First-principles data

HISS gives hexagonal ClHNiO (space group P63mc) a largest spin moment on one atom of 1.757 μB.
r2SCAN predicts that the (0 1 0) surface plane of monoclinic CrF4Na2 (space group P21/c) (9.4 Å thick film) has a largest spin moment on one atom of 3.259 μB.
PBEsol predicts that Pb_In (site 1 of 2) in tetragonal CuIn3Sc12 (space group P4/mmm) (1-in-6 replacement) has a largest spin moment on one atom of 0.490 μB.
OFR2 gives triclinic BCrF6In (space group P1) a largest spin moment on one atom of 3.634 μB.
HSE06 predicts that the (1 1 0) surface plane of monoclinic Fe4GaZn (space group C2/m) (3.5 Å thick film) (remark: doubtful: the result may have an error that comes from the set-up or the analysis) has a largest spin moment on one atom of 3.055 μB.
PBEsol+U predicts that TiVO4 (space group P21/m) has a largest spin moment on one atom of 1.009 μB.
HSE06 predicts that tetragonal Cl4I2K2Mn (space group I4/mmm) has a largest spin moment on one atom of 3.448 μB.
r2SCAN+rVV10 gives Ir_Co (8-fold site) in tetragonal Co3Ga4Mn (space group P4/mmm) (1-in-12 replacement) (remark: doubtful) a largest spin moment on one atom of 3.313 μB.
HSE06 gives the (11-20) surface plane of trigonal CrO6OsTl (space group P312) (7.6 Å thick film) a largest spin moment on one atom of 1.767 μB.
r2SCAN+rVV10 predicts that Na2FeBr4 (space group Cmmm) has a largest spin moment on one atom of 3.628 μB.
r2SCAN predicts that tetragonal Al2Co2IrNiTi2 (space group P-4m2) has a largest spin moment on one atom of 1.403 μB.
r2SCAN+rVV10 gives monoclinic BaMn2O14Si4Sr2 (space group C2) a largest spin moment on one atom of 3.429 μB.
LDA+U predicts that ilmenite NiTiO3 (space group R-3) (remark: not the ground state) has a largest spin moment on one atom of 1.711 μB. In the lab, it shows an ordered moment of 2.2 μB (trigonal, for Ni, 4.2 K).
r2SCAN+rVV10 gives a sheet of MnSn2O2Cl2 (space group C2/m) (1 layer) (remark: not the ground state) a largest spin moment on one atom of 4.297 μB.
PBEsol gives Zr_Al (site 2 of 2) in monoclinic Al2CaO4 (space group P21/m) (1-in-8 replacement) (remark: doubtful: differences from other cells or methods may come from unequal k-meshes, smearings or other settings) a largest spin moment on one atom of 0.253 μB.
SCAN predicts that H4MnSOCl2 (space group C2) has a largest spin moment on one atom of 4.531 μB.
r2SCAN+rVV10 gives trigonal Cl6KNaOs (space group P312) a largest spin moment on one atom of 1.315 μB.
HISS gives the (1 1 0) surface plane of cubic GeIrMnTi (space group F-43m) (8.4 Å thick film) a largest spin moment on one atom of 4.276 μB.
OFR2 gives monoclinic Li2MgO4Ru (space group P2/m) a largest spin moment on one atom of 1.431 μB.
PBEsol gives the (1 1 0) surface plane of tetragonal GeO4V (space group I41md) (4.4 Å thick film) a largest spin moment on one atom of 0.589 μB.
r2SCAN+rVV10 predicts that wurtzstannite Cu2GeMnS4 has a largest spin moment on one atom of 4.286 μB. Experiment gives it an ordered moment of 4.3 μB (for Mn, neutron diffraction).
HLE16 predicts that α-Cu3O8V2 (space group P-1) has a largest spin moment on one atom of 0.489 μB.
r2SCAN+rVV10 gives tetragonal FeY4Zn3 (space group P4/mmm) a largest spin moment on one atom of 2.799 μB.
LDA+U gives Mo_Ge in CaIrO3-type GeMgO3 (1-in-6 replacement) (remark: doubtful: differences from other cells or methods may come from unequal k-meshes, smearings or other settings) a largest spin moment on one atom of 1.730 μB.